DFT results

formula, symmetry, system, observed, theory, remark, highest phonon wavenumber at q = 0 (without LO–TO splitting) [cm^-1]
Lu2Zr2O7 pyrochlore, -, -, -, SevenNet-0 (machine-learned potential), without LO-TO splitting, 768
antifluorite Na2S, Fm-3m, -, -, RPBE, without LO-TO splitting, 194
beta-tin(II) selenide, -, "+2% (010) biaxial strain, out-of-plane dimension fixed", -, DFT (LDA), without LO-TO splitting, 169
SiGe, R3m, biaxially strained by -0.5% in the (0001) plane, "Si0.5Ge0.5 (diamond-type random alloy, Fd-3m): highest zone-centre phonon = 490 cm⁻¹ (film, 300 K, Raman scattering)", PET-MAD-S 1.6 (machine-learned potential), without LO-TO splitting, 468
ScInN2, P4/mmm, "[110] axis strained by -3%, remaining dimensions unchanged", -, PW91, without LO-TO splitting, 499
HfSiC2, P3m1, -, -, DFT-PBE, without LO-TO splitting, 803
zinc-blende AlP, F-43m, -4.5% uniaxial strain along [110], "unstrained AlP (zincblende, F-43m): zone-centre TO phonon = 439.4 cm⁻¹ (single crystal)", r²SCAN+D3(BJ), without LO-TO splitting, 462
B4Al2P5As, Pmm2, -, -, DFT-PBEsol, without LO-TO splitting, 725
GdGa3B3, R3m, -, -, MACE-MPA-0 (machine-learned potential), without LO-TO splitting, 948
RhCuAl2, P4/mmm, on the lattice of NiCuAl2, -, DFT-PBEsol, without LO-TO splitting, 412
Pd5CuSn2, Pmm2, -, -, MACE-MPA-0 (machine-learned potential), without LO-TO splitting, 184
wurtzite InN, P63mc, "-2.25% biaxial strain in the (0001) plane, other dimensions held", "InN (F-43m): highest zone-centre phonon = 457 cm⁻¹ (film, Raman scattering)", DFT-PBEsol, without LO-TO splitting, 601
Li2LaGa, Fm-3m, -, -, MACE-MPA-0 (machine-learned potential), without LO-TO splitting, 303
NiSi2, Fm-3m, -, -, GFN1-xTB (tight binding), without LO-TO splitting, 185
CsLaS2, R-3m, biaxially strained by +3% in the (0001) plane, -, DFT-PBEsol, without LO-TO splitting, 226
InAlN2, P3m1, -, -, DFT-PBE, without LO-TO splitting, 691
PtSSe, P-6m2, -, -, PBE+D3(BJ), without LO-TO splitting, 294
NbN, Fm-3m, at 4 GPa, -, DFT-PBE, without LO-TO splitting, 392
Mn2ZrGeO6, R3, -, -, rigid-ion Morse (force field), without LO-TO splitting, 895
anatase (titanium(IV) oxide), -, under uniaxial strain of -2.4% in the [001] direction, "unstrained TiO2 (anatase, I41/amd): highest zone-centre phonon = 639 cm⁻¹ (powder, Raman)", PET-MAD-S 1.6 (machine-learned potential), without LO-TO splitting, 588
AlN, Fm-3m, -, "AlN (F-43m): highest zone-centre phonon = 646 cm⁻¹ (film, infrared spectroscopic ellipsometry)", DFT-PBE, without LO-TO splitting, 451
Ge9Si, I-4m2, -, -, GFN1-xTB (tight binding), without LO-TO splitting, 311
CuAu-ordered GaAlN2, -, biaxially strained by +1% in the (001) plane, -, MACE-MPA-0+D3(BJ) (machine-learned potential), without LO-TO splitting, 698
MgCdZn2S4, P3m1, -, -, PET-OMAD-S (machine-learned potential), without LO-TO splitting, 384